| formula | symmetry | case | method | remark | result | experimental value |
|---|---|---|---|---|---|---|
| D019 Ti$_3$In | - | - | HISS | - | theoretical band gap 0.00 eV | - |
| TaAu | P4/nmm | +2.4% uniaxial strain along [100], other dimensions held | PBEsol | - | density of states within about 0.2 eV of the Fermi level 0.760 states/eV per atom; mean Fermi velocity 5.166 10⁵ m/s; energy relative to the unstrained cell 8.887 meV/atom; uniaxial stress, positive in tension 6.159 GPa | - |
| MnPd$_3$ | R$\bar{3}$m | - | r²SCAN | - | volume 14.8 Å³ per atom | MnPd3 (I4/mmm): volume 14.83 Å³/atom (diffraction) |
| Mg$_2$NbN$_3$ | Cmcm | - | PBEsol | - | volume 12.2 Å³ per atom | - |
| BaSrAuGa | R3m | - | r²SCAN | - | resistivity from phonons at 300 K (in the basal plane) 64.94 μΩ cm; resistivity from phonons at 300 K (along c) 92.75 μΩ cm; electron-phonon coupling constant λ 0.302; electrons' mean free path at 300 K 6.514 nm | - |
| HfPb$_2$GeO$_8$ | Cmm2 | - | SevenNet-l3i5 (machine-learned potential) | - | formation energy -1.64 eV per atom | - |
| TiSnPtSe$_6$ | P312 | at 1.5 GPa | optB88-vdW | - | volume 23.8 Å³ per atom | - |
| Cd$_3$HgTl$_4$Cl$_4$ | I$\bar{4}$2m | - | r²SCAN-L | - | density of states within about 0.4 eV of the Fermi level 0.098 states/eV per atom | - |
| CaAu2In | Fm-3m | - | r²SCAN-L | - | formation energy -0.61 eV per atom | - |
| InAlBP$_3$ | Cm | - | PBEsol+D3 | - | lowest optical phonon at the zone centre (negative if imaginary) 83.65 cm⁻¹ | - |
| AuZn$_2$Al$_6$ | P$\bar{6}$2m | on the lattice of NiZn2Al6 | HISS | - | density of states within about 0.2 eV of the Fermi level 0.211 states/eV per atom | - |
| Mg$_3$Al$_2$O$_6$ | R3m | - | r²SCAN+D3(BJ)-ATM | - | theoretical smallest direct gap 4.526 eV | - |
| PtAl4Si | R-3m | - | revTPSS | doubtful: it includes the strain energy of another functional's geometry | formation energy -0.38 eV per atom | - |
| AlGa$_4$N$_3$O$_3$ | Pmm2 | - | r²SCAN | - | mean distance from Ga to its 4 nearest neighbours 1.901 Å | - |
| wurtzite aluminum nitride | - | +1% uniaxial strain along [0001] | MEAM (force field) | - | lowest optical phonon at the zone centre (negative if imaginary) 187.2 cm⁻¹ | - |
| HfTa$_2$NbC$_4$ | Pmmm | on the lattice of VTa2NbC4 | PBEsol | - | density of states within about 0.2 eV of the Fermi level 0.294 states/eV per atom | - |
| Be$_2$TeO | Cm | - | PBEsol | - | formation energy -1.27 eV per atom | - |
| SrRhGa$_3$ | I4mm | - | PBEsol | - | resistivity times mean free path, ρλ (in the basal plane) 9.620 10⁻¹⁶ Ω m²; resistivity times mean free path, ρλ (along c) 16.85 10⁻¹⁶ Ω m²; Poisson's ratio (Hill average) 0.325; longitudinal speed of sound in a polycrystal 4.110 km/s; transverse speed of sound in a polycrystal 2.094 km/s; elastic Debye temperature 258.3 K | - |
| Cd$_3$Zn$_4$Se$_7$ | R3m | -2% biaxial strain in the (0001) plane | PBEsol | - | volume 24.1 Å³ per atom | - |
| SO2 | P21 | - | rVV10 | doubtful: two programs disagree under rVV10 | volume 17.5 Å³ per atom | SO2 (Aea2): volume 18.45 Å³/atom (143 K, diffraction) |
| AgGaSO$_5$ | C2/c | - | r²SCAN-L | - | mean electron effective mass 0.41 electron masses | - |
| InAl$_3$P$_3$Sb | Pmm2 | +3% biaxial strain in the (001) plane | DD-PBE0 | - | theoretical band gap 1.58 eV | - |
| Ba$_2$SrZn$_3$O$_6$ | C2 | - | vdW-DF-cx | - | formation energy -2.31 eV per atom | - |
| Rh$_2$Bi$_2$SeS | P2$_1$ | - | PBEsol | - | formation energy -0.45 eV per atom | - |
| hcp ruthenium | - | +3% uniaxial strain along [0001], other dimensions held | EAM (force field) | - | lowest optical phonon at the zone centre (negative if imaginary) 179.8 cm⁻¹ | - |
| rock-salt InP | Fm-3m | -1% biaxial strain in the (110) plane | r²SCAN | - | density of states within about 0.2 eV of the Fermi level 0.495 states/eV per atom; mean Fermi velocity 7.044 10⁵ m/s; energy relative to the unstrained cell 2.089 meV/atom; mean in-plane stress, positive in tension -1.624 GPa | - |
| Sc$_2$InAuO$_6$ | P$\bar{1}$ | - | PBEsol | - | static dielectric constant 16.2 | - |
| Hf3Se2Te4 | P-3m1 | - | rVV10 | - | density of states within about 0.2 eV of the Fermi level 0.276 states/eV per atom; shear modulus (Hill average) 20.01 GPa; Young's modulus (Hill average) 49.37 GPa; elastic constant C11 81.10 GPa; elastic constant C12 16.16 GPa; elastic constant C13 13.51 GPa | - |
| Be$_5$Zn | F$\bar{4}$3m | - | OFR2 | - | formation energy 0.06 eV per atom | - |
| ZrVB4 | P6/mmm | 2 + 2 superlattice | PBEsol | - | density of states within about 0.4 eV of the Fermi level 0.260 states/eV per atom | - |
| MgLa$_2$TiO$_6$ | R$\bar{3}$ | - | HSE06 | doubtful: it includes the strain energy of another functional's geometry | formation energy -3.39 eV per atom | - |
| YAgOSe | P4/nmm | - | WC | - | theoretical band gap 0.94 eV | - |